Q: What does LAK give for ScIn5B2N8 in #156?
A: The volume is 13.8 Å3/atom.

Task: estimate the mBEEF result for FeCo5Al4 in #123 (under 20 GPa pressure).
Answer: volume 10.3 Å3/atom

Q: What does PET-OMat-S (machine-learned potential) give for Ir6Ge2Si in #189?
A: The volume is 14.3 Å3/atom.

Q: What does MACE-MPA-0+D3(BJ) (machine-learned potential) give for CdZn2O3 in #156?
A: The volume is 13.5 Å3/atom.

Q: What does PET-OMAD-S (machine-learned potential) give for Hf3TaP4 in P3m1?
A: The volume is 17.1 Å3/atom.

Q: What does r2SCAN+D3(BJ) give for Ga6Al2Se5S3 in P3m1?
A: The volume is 23.4 Å3/atom.

Q: What does EAM (force field) give for Co3Pt2Pd5 in #123?
A: The volume is 13.8 Å3/atom.

Task: estimate the PET-OMAD-S (machine-learned potential) result for Ga5AlAs4Sb2 in #156.
Answer: volume 24.6 Å3/atom

Q: What does HISS give for Ti2Co5NiAl4 in I4/mmm (+1.5% uniaxial strain along [001]) (remark: doubtful: the cells may differ in a second way, such as a distortion that only some of them made, so their differences needn't come from the stated change)?
A: The volume is 11.6 Å3/atom.

Task: estimate the HSE06 result for SiGeC2 in P3m1 (at 8 GPa).
Answer: volume 10.7 Å3/atom

Task: estimate the r2SCAN result for Nb2BiN6 in #12.
Answer: volume 13.8 Å3/atom

Task: estimate the r2SCAN result for Au5Cu3 in I4mm (remark: doubtful: two programs disagree under PBEsol).
Answer: volume 15.4 Å3/atom

Q: What does r2SCAN give for BaMoSe3 in #221?
A: The volume is 25.6 Å3/atom.

Q: What does PET-OMat-S (machine-learned potential) give for CdMoF6 in P63/mmc?
A: The volume is 16.5 Å3/atom.

Task: estimate the WC result for Fe3As in #194 (parallel magnetic moments).
Answer: volume 12.2 Å3/atom

Task: estimate the r2SCAN+D3(BJ) result for C14H12N2O4 in #2.
Answer: volume 9.2 Å3/atom
As measured, C14H12N2O4 (P-1) has a volume of 9.58 Å³/atom (150 K, diffraction).